compound & space group & system & functional & remark & result & experiment \\
\hline
BaMgCu2V2O8 & P-3 & - & r²SCAN & - & calculated E$_{g}$ 2.0 eV & - \\
ordered GeS$_{0.5}$Se$_{0.25}$Te$_{0.25}$ & Cm, no. 8 & - & MACE-MPA-0 (machine-learned potential) & - & lowest optical-branch frequency at the BZ center (negative for an imaginary mode) 56.70 cm-1 & - \\
silver thallium gallium oxide (Ag$_{2}$TlGaO$_{4}$) & P-3m1, no. 164 & - & MACE-MPA-0 (machine-learned potential) & - & Voigt–Reuss–Hill shear modulus 28.82 GPa; aggregate Young's modulus Y (VRH) 79.15 GPa; elastic stiffness constant C$_{11}$ 132.8 GPa; elastic stiffness constant C$_{12}$ 72.50 GPa; elastic stiffness constant C$_{13}$ 69.53 GPa; elastic stiffness constant C$_{33}$ 298.4 GPa & - \\
Y$_{3}$Se$_{2}$SF$_{3}$ & R32, no. 155 & - & r²SCAN & without LO-TO splitting & maximum zone-center phonon frequency (no LO-TO splitting) 364 cm-1 & - \\
monoclinic fergusonite lutetium niobate & - & - & HSE06 & - & calculated E$_{g}$ 5.2 eV & - \\
Lu2InSn3O6 & C2/m & -2% biaxial strain in the (010) plane & HSEsol+SOC & doubtful & strain energy E$_{s}$ 9.801 meV/atom & - \\
BaPbF6 & R-3 & - & WC & - & calculated lowest direct band-gap energy E$_{dir}$ 3.430 eV & - \\
CsK$_{2}$OCl & P4/mbm, no. 127 & - & PBEsol & - & heat of formation -1.4 eV atom⁻¹ & - \\
PbPtWO6 & P312 & - & r²SCAN & - & lowest optical-branch frequency at the BZ center (negative for an imaginary mode) 46.68 cm-1 & - \\
strontium silver lead chloride (SrAg$_{2}$PbCl$_{6}$) & R-3, no. 148 & -1.5% strain applied along the [1-100] axis & PBEsol & - & strain energy E$_{s}$ 0.341 meV/atom; applied uniaxial stress (σ > 0 for tension) -0.259 GPa & - \\
bismuthinite (Bi2S3) & Pnma & +0.75% biaxial strain in the (100) plane & r²SCAN+D3(BJ) & - & strain energy E$_{s}$ 0.776 meV/atom; average in-plane stress (tensile positive) 0.657 GPa & - \\
W-Pt-Cu compound WPt$_{2}$Cu & P4/mmm, no. 123 & - & LDA & - & mean atomic volume 14 Å^3/atom & - \\
Si$_{2}$S$_{3}$O & C2, no. 5 & - & r²SCAN & - & unit-cell parameter a 9.653 angstrom; b-axis length 5.669 angstrom; unit-cell edge length c 5.226 angstrom; theoretical density 2.260 g/cm^3; mean distance to the closest neighbouring atom 1.880 angstrom; mean S–neighbor distance (2 nearest neighbors) 2.129 angstrom & - \\
Mg2CdZn2S5 & I-4m2 & -1.5% biaxial strain in the (001) plane & r²SCAN & without LO-TO splitting & maximum zone-center phonon frequency (no LO-TO splitting) 427 cm-1 & - \\
ZnCdHgO3 & P1 & - & PBEsol & - & heat of formation -0.9 eV atom⁻¹ & - \\
PtIn2 & Fm-3m & -1.2% biaxial strain in the (111) plane & r²SCAN-L & - & mean atomic volume 22 Å^3/atom & unstrained PtIn2 (Fm-3m): volume 21.37 Å³/atom (diffraction) \\
ordered NaAl$_{0.5}$Ga$_{0.5}$Se$_{2}$ & I-4, no. 82 & - & PET-OMAD-S (machine-learned potential) & - & bulk modulus B 29 GPa & - \\
InAl2GaAsP3 & Pm & - & PBEsol & - & calculated E$_{g}$ 1.1 eV & - \\
lithium phosphate & P-43m, no. 215 & - & PBEsol & - & lowest optical-branch frequency at the BZ center (negative for an imaginary mode) 193.4 cm-1 & - \\
ordered MgHf$_{0.5}$Zr$_{0.5}$N$_{2}$ & P2/m, no. 10 & (010)-plane biaxial strain: +3.6%, cell clamped out of plane & GLLB-SC & - & calculated E$_{g}$ 2.6 eV & - \\
Ca$_{2}$S$_{3}$O$_{3}$ & C2, no. 5 & - & r²SCAN & - & average distance from O to the nearest atom 1.653 angstrom; average distance from S to the nearest atom 1.708 angstrom & - \\
InSbSe3 & Cmc21 & -3% uniaxial strain along [100] & rVV10 & - & mean atomic volume 28 Å^3/atom & - \\
Zr2VMo & Fm-3m & - & TPSS & not the ground state & electronic density of states near the Fermi level (within about 0.2 eV) 1.200 states/eV per atom; Fermi velocity averaged over the Fermi surface 3.867 10⁵ m/s; degree of spin polarisation around E$_{F}$ -8.00 %; maximum spin magnetic moment on a single atom 2.004 μ_B & - \\
InAl2P2Sb & I-4m2 & - & PBEsol & - & calculated lowest direct band-gap energy E$_{dir}$ 0.872 eV & - \\
omega-zirconium & P6/mmm, no. 191 & - & SevenNet-0 (machine-learned potential) & without LO-TO splitting & maximum zone-center phonon frequency (no LO-TO splitting) 101 cm-1 & - \\
AuCuAl2O4 & P-6m2 & - & PET-MAD-S 1.6 (machine-learned potential) & - & lowest optical-branch frequency at the BZ center (negative for an imaginary mode) 77.53 cm-1; isotropic average of the lattice thermal conductivity tensor at room temperature 33.98 W/(m·K); in-plane (⊥ c) lattice thermal conductivity at room temperature 39.57 W/(m·K); κ$_{L}$ along the c axis at room temperature 22.79 W/(m·K); direction-averaged lattice contribution to the thermal conductivity at room temperature with every element isotopically pure 34.23 W/(m·K) & - \\
BeAg2TiS4 & I-42m & -1% uniaxial strain along [100] & r²SCAN+rVV10 & - & strain energy E$_{s}$ 0.222 meV/atom; applied uniaxial stress (σ > 0 for tension) -0.349 GPa & - \\
magnesium arsenide (MgAs$_{2}$) & P2$_{1}$/m, no. 11 & - & PBEsol & - & electronic density of states near the Fermi level (within about 0.2 eV) 0.310 states/eV per atom & - \\
rock-salt thallium bromide & - & - & HSE06 & - & calculated lowest direct band-gap energy E$_{dir}$ 2.994 eV & TlBr (CsCl structure, Pm-3m): smallest direct gap 3.02 eV (4.2 K, X6+ to X6-) \\
SrSnSe2 & R-3m & - & HSE06 & - & calculated E$_{g}$ 1.6 eV & - \\
Sn2Si3 & R-3m & - & LDA & - & heat of formation 0.1 eV atom⁻¹ & - \\
SrZnTeO5 & C2/c & - & r²SCAN+D3(BJ)-ATM & - & heat of formation -1.9 eV atom⁻¹ & - \\